Simulation summary

Calculations on PrMnB3C [Pbam] with DFT-PBE yield an atomic volume of 10.1 Å³/atom.
Calculations on SrTi2B2O7 [R32] with LDA+U yield a largest atomic spin magnetic moment of 0.947 μ_B.
Calculations on Bi2Ru2O7 [Fd-3m] (+1% biaxial strain in the (001) plane) with DFT (LDA) yield an atomic volume of 12.1 Å³/atom.
Calculations on Na4SrSe2F2 [P4/mmm] with PBE+D3(BJ) yield a harmonic mean of the directional hole effective masses of 1.377 m_e.
Calculations on Sn3Hf3N8 [Imm2] with HSE06@PBE yield a theoretical band gap E_g of 2.25 eV.
With DFT-PBE, we obtain for Na2BiSbO6 [R3] (+0.5% biaxial strain in the (0001) plane) an atomic volume of 14.5 Å³/atom.
Calculations on WGeSi [I4mm] with DFT-PBE yield a unit-cell edge length a of 3.285 Å, a c-axis length of 8.082 Å, a ρ of 10.83 g cm⁻³, a mean nearest-neighbor separation of 2.648 Å, a minimum first-shell coordination distance d_min of W of 2.652 Å and a distance from W to its farthest first-shell neighbor of 2.763 Å.
With DFT-PBEsol, we obtain for In3Ga2AlP6 [P3m1] a theoretical direct band gap of 0.693 eV.
With DFT-PBEsol, we obtain for Ru2GeSi [P21] (+0.5% biaxial strain in the (001) plane) (remark: without LO-TO splitting) a highest phonon wavenumber at q = 0 (without LO–TO splitting) of 424 1/cm.
Calculations on Te (tellurium) [Pm-3m] with DFT-PBEsol yield a bulk modulus B of 59 GPa. In the lab, Te (P3121) shows a bulk modulus of 23 GPa (298 K, isothermal).
Calculations on marcasite-type RuTe2 [Pnnm] with HSE06@PBE yield a theoretical direct band gap of 1.683 eV.
Calculations on TaVSe2 [R-3m] (on the lattice of TaVS2) with DFT-PBEsol yield a mean nearest-neighbor separation of 2.462 Å and a mean bond length between the Se site and its 6 nearest neighbours of 2.499 Å.
With DFT-PBEsol, we obtain for zinc-blende InAs [F-43m] (+2.4% biaxial strain in the (111) plane) an atomic volume of 29.2 Å³/atom. Experiment gives unstrained InAs (F-43m) a volume of 27.79 Å³/atom (diffraction).
With DFT (LDA), we obtain for α-SnO [P4/nmm] (+1.6% biaxial strain in the (001) plane) a theoretical band gap E_g of 0.27 eV. In experiments on unstrained SnO (P4/nmm), the band gap is 0.7 eV (indirect, optical absorption).
Calculations on NaLaTi2O6 (sodium lanthanum titanate) [Amm2] (+5.4% shear strain between [010] and [001]) with AM05 yield a CBM effective mass of 0.81 m_e.
Calculations on LuFeAl2O6 [P4/mmm] (at 2.5 GPa) with SCAN yield a density of states N(E) averaged over approximately E_F ± 0.2 eV of 0.137 states/eV per atom, a spin polarization near E_F of -95.04 % and a largest atomic spin magnetic moment of 3.924 μ_B.
Calculations on TiYAl2O6 [P4/mmm] (at 20 GPa) with DFT-PBEsol yield a unit-cell edge length a of 3.552 Å, a c-axis length of 7.063 Å, a ρ of 5.343 g cm⁻³ and a mean nearest-neighbor separation of 1.909 Å.
With r²SCAN+D3(BJ), we obtain for Y2Bi2SbCl [P3m1] a ΔE_f of -0.70 eV atom⁻¹.
Calculations on Tl6NbAsSe8 [P-43m] (-3% biaxial strain in the (001) plane, other dimensions held) with DFT-PBE yield a CBM effective mass of 0.33 m_e.
Calculations on SiC (carborundum) [P63/mmc] with CHGNet 0.3.0 (machine-learned potential) yield a lowest Γ-point phonon frequency excluding acoustic modes (imaginary reported as negative) of 323.3 1/cm.
Calculations on RbGeBrI2 [Cm] (+3.6% uniaxial strain along [001]) with DFT-PBEsol (remark: doubtful) yield a strain energy E_s of 2.534 meV atom⁻¹.
With MACE-MPA-0 (machine-learned potential), we obtain for InLiO [P4/mmm] an atomic volume of 13.6 Å³/atom.
Calculations on NaMgAlSe3 [C2/c] with DFT-r2SCAN yield a ΔE_f of -1.07 eV atom⁻¹.
Calculations on Sr2TiRuO6 [I4/m] with DFT-PBE (remark: doubtful) yield a ΔE_f of -2.48 eV atom⁻¹.